Computed values

Calculations on the (110) AlNaAsI surface [Fmmm] (14.7 Å thick layer) with HSE06@PBE yield a calculated electronic band gap of 1.22 eV.
With DFT (PBEsol), we obtain for Pb₃GeSn₂ [Imm2] a unit-cell parameter a of 4.658 Å, a lattice parameter b of 13.94 Å, a unit cell dimension c of 6.598 Å, a crystallographic density Dx of 7.221 g/cm3, an average nearest-neighbor distance ⟨dNN⟩ of 2.795 Å and a smallest interatomic separation of 2.734 Å.
With DFT (r2SCAN), we obtain for a Ga substitutional on B (Ga_{B}) in AlB2-type hafnium diboride (on 1 of 16 sublattice sites) (remark: doubtful) a substitutional energy of 3.23 eV.
Calculations on the (100) LaSbOSe₂ surface [P4/nmm] (4.1 Å thick layer) with DFT (PBE) yield a surface energy per unit area of 0.24 J m⁻².
Calculations on the (110) surface of AlSb [F-43m] (8.7 Å film) with RPBE+D3 (remark: doubtful: it includes the strain energy of another functional's geometry) yield a surface energy per unit area of 0.71 J m⁻².
With DFT (PBEsol), we obtain for the (112̄0) Zn₂CdSSe₂ surface [P3m1] (8.1 Å thick layer) an average nearest-neighbor distance ⟨dNN⟩ of 2.369 Å, a film thickness (nucleus to nucleus) of 6.543 Å and a smallest interatomic separation of 2.252 Å.
With MACE-MPA-0 (machine-learned potential), we obtain for the (010) Ga₂GeSiO₇ surface [Cm] (12.4 Å thick layer) a surface energy per unit area of 1.26 J m⁻².
Calculations on a two-dimensional (2D) nanosheet of BiSbSe₃ [R3m] (thickness of 2 layers) with PBE+D3(BJ) yield a cleavage energy of 0.41 J m⁻².
Calculations on VTi₃O₈ [C2/m] with PET-OMat-S (machine-learned potential) yield a Voigt–Reuss–Hill shear modulus of 102.5 GPa, a Young's modulus E in the Hill approximation of 264.1 GPa, a VRH Poisson's ratio of 0.288, a vL (polycrystal) of 9.045 km s⁻¹, a transverse acoustic velocity vT in polycrystalline form of 4.938 km s⁻¹ and a θD from the mean sound velocity of 746.1 K.
With DFT (PBE), we obtain for an Au substitutional on Fe (Au_{Fe}) in a sheet of iron(II) sulfide (12.5% Au substitution) a work function φ of 4.66 eV.
With MS2, we obtain for a sheet of PtPdSe2Te2 (remark: doubtful) an ionisation energy of 5.27 eV.
Calculations on a two-dimensional (2D) nanosheet of 1T-titanium ditelluride (thickness of 3 layers) with DFT (LDA) yield an electronic density of states near the Fermi level (within about 0.2 eV) of 0.504 states/eV per atom.
With SCAN, we obtain for Al₂CdSO₃ [R3̄m] (remark: doubtful: it includes the strain energy of another functional's geometry) a formation enthalpy of -2.19 eV/atom.
With MACE-MPA-0 (machine-learned potential), we obtain for ZnTi₂Si [Pmmm] a cell volume per atom of 14.8 Å³ per atom.
With PBE+D3, we obtain for the (10-10) surface of hcp Cd [P63/mmc] (5.1 Å film) a work function φ of 3.86 eV. In experiments on Cd (A3, P63/mmc), the work function is 4.1 eV.
With HSE06@PBE, we obtain for a two-dimensional (2D) nanosheet of alpha-germanium selenide (thickness of 4 layers) a calculated electronic band gap of 1.30 eV. Experiment gives GeSe (Pnma) a band gap of 1.26 eV (nanostructure, 4 layers, diffuse reflectance).
With hybrid DFT (HSE06), we obtain for ordered Ge₁.₅Si₁.₅N₄ [C2] a calculated largest Eg near the Fermi energy of 4.280 eV and a calculated E_LUMO − E_HOMO of 4.280 eV.
With SCAN, we obtain for Ga₃AlIn₂N₆ [Cm] a cell volume per atom of 12.5 Å³ per atom.
With PET-OMat-S (machine-learned potential), we obtain for Nb₃CN₂ [C2/m] a formation enthalpy of -0.83 eV/atom.
With DFT (PBEsol), we obtain for the (111) diruthenium phosphide surface [Fm3̄m] (15.8 Å thick layer) a work function φ of 4.75 eV.
Calculations on a two-dimensional (2D) nanosheet of MnSb₂F₁₂ with DFT (r2SCAN) yield a calculated largest Eg near the Fermi energy of 2.873 eV and a calculated E_LUMO − E_HOMO of 2.873 eV.
Calculations on the (010) Al₃Cu₂Ir surface [Cmmm] (18.8 Å thick layer) with DFT (PBEsol) yield a work function φ of 4.80 eV.
With PBE0@PBE, we obtain for a two-dimensional (2D) nanosheet of Bi₃SbS₆ a calculated largest Eg near the Fermi energy of 2.414 eV and a calculated E_LUMO − E_HOMO of 2.414 eV.
With DFT (PBEsol), we obtain for the (100) ordered In₀.₂₅Al₀.₇₅As surface [I4/mmm] (13.4 Å thick layer) a surface energy per unit area of 0.46 J m⁻².
With HSE03, we obtain for a sheet of GeSb2Te4 [R3m] (1 layer) (remark: doubtful: the step to a band edge, which was taken from another method's bands, may not hold here) a calculated electronic band gap of 0.45 eV.
With DFT (PBEsol), we obtain for ordered In₀.₅Ga₀.₂₅Al₀.₂₅As [Pmm2] a cell volume per atom of 25.4 Å³ per atom.
With HSE06+D3(BJ), we obtain for ordered In₀.₅Al₀.₃₇₅Ga₀.₁₂₅S₀.₅Se₀.₅ [Pm] (remark: doubtful: it includes the strain energy of another functional's geometry) an InGaSSe–InAlSSe mixing energy (Pm endmembers as reference) of -1.857 meV atom⁻¹.
With HSEsol, we obtain for ordered Hg₀.₅Zn₀.₅S [P3m1] a calculated electronic band gap of 1.39 eV.
Calculations on In10SbP3As6 [P1] with PET-MAD-S 1.6 (machine-learned potential) yield a cell volume per atom of 28.2 Å³ per atom.
Calculations on N substituting for O (4-fold site) in Ba2ZrPbO6 [I4/m] (8.33% N) with DFT (r2SCAN) yield a net spin magnetization integrated over the cell of 0.999 μB and a maximum spin magnetic moment on a single atom of 0.592 μB.
Calculations on B3 zinc oxide with DFT (PBE) yield a cell volume per atom of 12.4 Å³ per atom. As measured, ZnO (P63mc) has a volume of 11.80 Å³/atom (diffraction).
With HSE06@PBE, we obtain for the neutral F vacancy (V_{F}) (site 4 of 5) in CaSr₃HF₇ [Amm2] (periodic cell with 24 atoms) a calculated largest Eg near the Fermi energy of 3.820 eV, a calculated E_LUMO − E_HOMO of 1.260 eV, a net spin magnetization integrated over the cell of 1 μB and a maximum spin magnetic moment on a single atom of 0.030 μB.